Calculated properties

DFT-PBEsol run on Mo3Nb2Ta4W3 (R-3m, No. 166), 2/2 superlattice finished: formation energy = 0.05 eV/atom
DFT-r2SCAN run on Cr2C (I4/mcm) finished: density = 7.245 g/cm³, mean distance to the nearest neighbour = 2.119 Å, lattice constant a = 4.846 Å, lattice constant c = 4.529 Å, mean distance from C to its 10 nearest neighbours = 2.148 Å
DFT-r2SCAN run on Au2GaMg (P63/mmc, No. 194) finished: lattice constant a = 4.378 Å, lattice constant c = 8.699 Å, density = 11.22 g/cm³, mean distance to the nearest neighbour = 2.706 Å, mean distance from Ga to its 6 nearest neighbours = 2.647 Å; vs measured: a = 4.402, c = 8.54 Å (297 K, X-ray diffraction)
DFT-HSE06 run on MnCo2Sn (Fm-3m) finished: density of states within about 0.4 eV of the Fermi level = 0.521 states/eV per atom, spin polarisation near the Fermi level = -43.96 %, largest spin moment on one atom = 3.776 μB; vs measured: ordered moment = 4 μB (L2_1, for Mn)
vdW-DF2 run on Cu2GaInO4 (R-3m, No. 166), 2/2 superlattice (remark: doubtful: it includes the strain energy of another functional's geometry) finished: formation energy = -1.36 eV/atom
rSCAN run on AlCdPd2 (Fm-3m, No. 225) finished: density of states within about 0.4 eV of the Fermi level = 0.352 states/eV per atom
MACE-MPA-0 (machine-learned potential) run on Mn3Co (P-6m2) finished: formation energy = -0.03 eV/atom
MS0 run on BiInO8V2 (I-4, No. 82), 1/1 superlattice finished: onset of strong absorption (10 per μm) = 2.586 eV, reflectance at 589 nm = 23.13 %, refractive index at 589 nm = 2.853, extinction coefficient at 589 nm = 0.000, refractive index at 193 nm = 2.588, extinction coefficient at 193 nm = 1.609
DFT-r2SCAN run on GaIr2W (P4/mmm, No. 123) finished: lattice constant a = 2.833 Å, lattice constant c = 7.181 Å, density = 18.39 g/cm³, mean distance to the nearest neighbour = 2.665 Å, mean distance from W to its 12 nearest neighbours = 2.772 Å
DFT-r2SCAN run on IrGa2 (C2/m) finished: mean distance from Ga to its 5 nearest neighbours = 2.598 Å
SevenNet-l3i5 (machine-learned potential) run on Cd2Nb4TiZr (Pmmm, No. 47), 2/2 superlattice finished: bulk modulus = 145 GPa
PET-OMat-S (machine-learned potential) run on Sr4Pt2AuZn (P-6m2) finished: elastic constant C44 = 8.31 GPa, highest zone-centre vibration of the computed cell = 156.3 cm⁻¹, Poisson's ratio (Hill average) = 0.322, longitudinal speed of sound in a polycrystal = 2.570 km/s, transverse speed of sound in a polycrystal = 1.318 km/s, elastic Debye temperature = 134.4 K
N12-SX run on HfZr3Ti3In (P-6m2), 1 + 1 superlattice finished: theoretical band gap = 0.00 eV
DFT-PBEsol run on Co2MoPt4W (Amm2, No. 38), 1/1 superlattice finished: formation energy = -0.21 eV/atom
DFT-PBEsol run on A-type lutetium oxide (P-3m1, No. 164) finished: formation energy = -3.54 eV/atom; vs measured: Lu2O3 (Ia-3): formation enthalpy = -1878.2 kJ/mol, or -3.8932 eV/atom (298.15 K)
DFT-r2SCAN run on CrMg2MoN4 (P-6m2, No. 187), 1/1 superlattice finished: density of states within about 0.4 eV of the Fermi level = 0.090 states/eV per atom